Computed values

## LiTlO2 (space group I41/amd)
r2SCAN results
bulk modulus: 86 GPa

## Al<sub>3</sub>Ga<sub>3</sub>Ti<sub>2</sub> (space group Pmmm)
r2SCAN results
bulk modulus: 113 GPa

## SrCuZnGa2 (space group I-4m2)
r2SCAN results
bulk modulus: 65 GPa

## Ir<sub>2</sub>Ba (space group P6/mmm)
r2SCAN results
bulk modulus: 101 GPa

## C<sub>10</sub>H<sub>10</sub>Cl<sub>2</sub> (space group P2<sub>1</sub>)
r2SCAN+rVV10 results
bulk modulus: 12 GPa

## Sn<sub>2</sub>Hg<sub>3</sub>Rb<sub>2</sub>S<sub>8</sub> (space group P2<sub>1</sub>/c)
r2SCAN+rVV10 results
bulk modulus: 20 GPa

## SnY<sub>2</sub>Te<sub>4</sub> (space group C2/m)
r2SCAN+rVV10 results
bulk modulus: 35 GPa

## PdNi<sub>2</sub>Te<sub>4</sub> (space group Fd-3m)
r2SCAN results
bulk modulus: 81 GPa

## RbP<sub>5</sub> (space group Pmc2<sub>1</sub>)
r2SCAN+rVV10 results
bulk modulus: 26 GPa

## alpha-magnesium pyrovanadate
r2SCAN results
bulk modulus: 102 GPa

## Tl<sub>2</sub>Pd (space group I4/mcm)
r2SCAN results
bulk modulus: 66 GPa

## Cu<sub>7</sub>Mg (space group Fm-3m)
r2SCAN results
bulk modulus: 135 GPa

## La<sub>4</sub>SiAs<sub>2</sub>Se (space group P2/m)
r2SCAN+rVV10 results
bulk modulus: 68 GPa

## nickel(II) selenite (NiSeO<sub>3</sub>) (space group Pnma)
r2SCAN+U results
bulk modulus: 115 GPa

## InPdTiMg (space group P4mm)
r2SCAN results
bulk modulus: 86 GPa

## LaCaSr<sub>2</sub>S<sub>4</sub> (space group P2/m)
r2SCAN+rVV10 results
bulk modulus: 64 GPa

## Mo<sub>2</sub>RuTe<sub>4</sub> (space group P-1)
r2SCAN+rVV10 results
bulk modulus: 47 GPa

## PtScAs (space group F-43m)
r2SCAN results
bulk modulus: 130 GPa

## Zn<sub>3</sub>Au<sub>3</sub>Ti<sub>2</sub> (space group R3m)
r2SCAN results
bulk modulus: 142 GPa

## C<sub>12</sub>H<sub>12</sub>CuN<sub>10</sub>O<sub>6</sub> (space group P-1)
r2SCAN+rVV10 results
bulk modulus: 17 GPa

## GaCoGe<sub>2</sub> (space group Cmcm)
r2SCAN results
bulk modulus: 117 GPa

## SrCaCoF7 (space group Pnma)
r2SCAN+U results
bulk modulus: 68 GPa

## CoCO3 (space group R-3c)
r2SCAN+U results
bulk modulus: 134 GPa
lab value: bulk modulus 125 GPa (calcite structure, powder, 300 K, high-pressure energy-dispersive XRD)

## SnGa<sub>2</sub>ZnBa (space group Imm2)
r2SCAN results
bulk modulus: 51 GPa